formula  symmetry  lab value  theory  result
K3LiMgNiAs2S2  P2221  -  r2SCAN meta-GGA  net spin moment 0.00 μB/atom
TlScO2  R-3m, No. 166  -  r2SCAN meta-GGA  bulk modulus B0 112 GPa
SiO2  C2, No. 5  SiO2 (P42/mnm): optical gap 8.75 eV (single crystal, 290 K, optical absorption threshold)  HSE06 hybrid DFT  calculated minimum vertical gap between the valence and conduction bands 7.63 eV
CaMgAsI  P-3m1, No. 164  -  r²SCAN+rVV10  crystal density 3.79 g/cm3; energy relative to the most stable decomposition products 5 meV atom⁻¹; cohesive energy 3.53 eV atom⁻¹
BaLa6ThAs7S  P4/mmm, No. 123  -  r²SCAN+rVV10  shear modulus 43 GPa; elastic modulus (E) 108 GPa
Ti7Ta2O7N2(110) surface  Amm2, No. 38  -  r2SCAN meta-GGA  workfunction 3.78 eV
Tc3Ge5  Pnna, No. 52  -  r2SCAN meta-GGA  formation energy per atom -0.20 eV atom⁻¹
beta-ZrSi(111) surface  Cmcm, No. 63  -  r2SCAN meta-GGA  Ead (intact NH3, r2SCAN) -1.04 eV